Simulation summary

According to r²SCAN, Sn3Ge4Si3 (space group Cm) (-3% isotropic strain within the (001) plane) has a cell volume per atom of 24.1 A^3/atom.

At the PET-OMat-S (machine-learned potential) level, Ba2ZrTiO6 (space group Pmm2) (+0.8% uniaxial strain along [100]) shows a cell volume per atom of 14.4 A^3/atom.

According to PET-OMAD-S (machine-learned potential), ZnCdS2 (space group R3m) has a cell volume per atom of 21.9 A^3/atom.

At the PBE+U level, Mn4BiB3O10 (space group Cm) shows a cell volume per atom of 11.6 A^3/atom.

According to MACE-MPA-0 (machine-learned potential), AlGaIn2O6 (space group P-6m2) has a cell volume per atom of 11.6 A^3/atom.

At the PBE level, MoReS2Te2 (space group Imm2) (+1.5% biaxial strain in the (001) plane) shows a cell volume per atom of 22.6 A^3/atom.

According to revPBE+D3(BJ), CuRbO (space group I4/mmm) (initial space group I4/m) has a cell volume per atom of 21.4 A^3/atom. Experiment gives CuRbO (I4/mmm) a volume of 22.04 Å³/atom (diffraction).

According to PBE, GeSiCSn (space group Pmm2) has a cell volume per atom of 18.5 A^3/atom.

According to SevenNet-l3i5 (machine-learned potential), Hf2LaKO6 (space group Amm2) (at 2 GPa) has a cell volume per atom of 13.9 A^3/atom.

According to SevenNet-l3i5 (machine-learned potential), Ru2CaSrO6 (space group Imm2) (uniaxial [100] strain of +0.75%) has a cell volume per atom of 12.3 A^3/atom.

At the RPBE level, Mn3Ge (space group Pm-3m) shows a cell volume per atom of 12.8 A^3/atom.

According to rev-vdW-DF2, NbWSe2Te2 (space group P3m1) (+1.6% isotropic strain within the (0001) plane) has a cell volume per atom of 24.3 A^3/atom.

At the EAM (force field) level, Al2PtTi (space group Pmc21) shows a cell volume per atom of 16.2 A^3/atom.

At the PBE+D3(BJ) level, WTaS2Se2 (space group P3m1) shows a cell volume per atom of 19.3 A^3/atom.

According to PET-OMat-S (machine-learned potential), W2Ta5C7 (space group R-3m) has a cell volume per atom of 11.0 A^3/atom.

At the PBEsol level, In2NP (space group R3m) shows a cell volume per atom of 20.1 A^3/atom.

According to PBE+D3(BJ), 3R-InSe has a cell volume per atom of 29.3 A^3/atom.

At the PBEsol level, Na4SeSO8 (space group F222) (uniaxial [100] strain of -3.6%) shows a cell volume per atom of 13.2 A^3/atom.

According to GFN1-xTB (tight binding), cubic AlP (+2.4% isotropic strain within the (110) plane) has a cell volume per atom of 22.2 A^3/atom.

At the PBE level, GaSc3O6 (space group R32) (R32 ordering, 38% unlike pairs) shows a cell volume per atom of 11.5 A^3/atom.

According to PET-MAD-S 1.6 (machine-learned potential), Sn4S7Se (space group R3m) (uniaxial [1-100] strain of +0.75%) has a cell volume per atom of 24.1 A^3/atom.

At the PET-OMat-S (machine-learned potential) level, La2O2Se (space group P-3m1) (uniaxial [0001] strain of -1%) shows a cell volume per atom of 20.8 A^3/atom. In experiments on unstrained La2O2Se (P-3m1), the volume is 20.44 Å³/atom (diffraction).

At the SevenNet-0 (machine-learned potential) level, AlTiO3 (space group R-3) shows a cell volume per atom of 9.7 A^3/atom.

According to PBE, SiGe (space group Pmm2) has a cell volume per atom of 22.1 A^3/atom.

According to SevenNet-0 (machine-learned potential), PdRuGe (space group P4/nmm) has a cell volume per atom of 15.3 A^3/atom.

At the PET-MAD-S 1.6+D3(BJ) (machine-learned potential) level, Ge3SiO8 (space group P2/m) shows a cell volume per atom of 8.9 A^3/atom.

According to PET-MAD-S 1.6 (machine-learned potential), TaZrSi2 (space group Pmm2) (remark: doubtful: it relaxed to a cell whose proportions differ from the given one's by over 8%) has a cell volume per atom of 17.2 A^3/atom.

At the PBE+U level, Mn4Co3BaO12 (space group Im-3) shows a cell volume per atom of 10.6 A^3/atom.

At the SevenNet-0 (machine-learned potential) level, HfWO4 (space group Pc) shows a cell volume per atom of 11.8 A^3/atom.

According to PBE, wurtzite GaAs (uniaxial [11-20] strain of +3.6%) has a cell volume per atom of 24.5 A^3/atom. Measurements on unstrained GaAs (F-43m) find a volume of 22.59 Å³/atom (diffraction).

At the PBE+D4 level, BiAsO4 (space group P21/c) shows a cell volume per atom of 13.8 A^3/atom. Measurements on it find a volume of 13.35 Å³/atom (diffraction).

According to PBEsol, Al2In (space group I4/mmm) has a cell volume per atom of 19.4 A^3/atom.